Calculated properties

formula, symmetry, case, method, electron-phonon resistivity at 300 K [μΩ-cm], expt.
CdPt2, "P-3m1, #164", with the lattice vectors of Pt2Ag, DFT-PBEsol, 5.0, -
InZn2Zr, "P4/mmm, #123", -, DFT-r2SCAN, 14.8, -
Mg4NiRh, "I422, #97", -, DFT-PBEsol, 7.5, -
TaTiZn4, Pmmm, -, DFT-PBEsol, 58.7, -
AlAuCa, "P-62m, #189", with the lattice vectors of CaCuAl, DFT-PBEsol, 18.5, -
Mo7Ta, "I4/mmm, #139", -, DFT-PBEsol, 5.4, -
CoNi3Si8, "Pm-3m, #221", uniaxial strain ∥ [110]: -0.75%, DFT-r2SCAN, 7.7, -
C3Ti2Zr, "Immm, #71", -, DFT-r2SCAN, 18.6, -
HfOZr, "P3m1, #156", -, DFT-PBEsol, 23.9, -
S4SbSc4, "I4/m, #87", -, DFT-PBEsol, 39.3, -
AgMgRuSi, "F-43m, #216", -, DFT-PBEsol, 18.5, -
Al3C, "R-3m, #166", -, DFT-r2SCAN, 9.7, -
TiRu2RhAl2, Cmmm, -, DFT-PBEsol, 8.3, -
Y2SnN, R-3m, -, DFT-r2SCAN, 32.7, -
HfNSc, "P-6m2, #187", -, DFT-PBEsol, 34.1, -
AlMg2Si, "Amm2, #38", with the lattice vectors of Mg2GaSi, DFT-r2SCAN, 12.5, -
GaIr2SnSr2, "P4mm, #99", -, DFT-PBEsol, 51.3, -
Cu2GaTi, "P63/mmc, #194", -, DFT-PBEsol, 35.0, -
AlNb2W3, "R-3m, #166", -, DFT-r2SCAN, 20.0, -
PdNiSn4, P4/mmm, -, DFT-PBEsol, 11.6, -
Lu2MgN, "P63/mmc, #194", -, DFT-PBEsol, 35.1, -
AgInZr6, "Pm-3, #200", -, DFT-r2SCAN, 50.7, -
ordered Mg0.5Zn0.5Zr2, "P4/mmm, #123", -, DFT-r2SCAN, 66.1, -
Ti3Ta3C4Si2, P3m1, -, DFT-r2SCAN, 28.0, -
Ca2Pd3Sn2, "R3m, #160", -, DFT-PBEsol, 33.3, -
AlSi2Sr, "P-3m1, #164", -, DFT-r2SCAN, 63.2, -
PtRhVW, "Pmmm, #47", -, DFT-PBEsol, 9.9, -
half-Heusler CuMgSn, -, -, DFT-r2SCAN, 5.8, -
ordered Hf2In0.5Ga0.5C, "P-6m2, #187", -, DFT-r2SCAN, 15.8, -
NiB, Cmcm, -, DFT-PBEsol, 9.9, resistivity 50 μΩ cm (295 K)
TaTi2W3, P4/mmm, -, DFT-r2SCAN, 24.4, -
Ca2Pd2Zn, "Immm, #71", -, DFT-r2SCAN, 9.3, -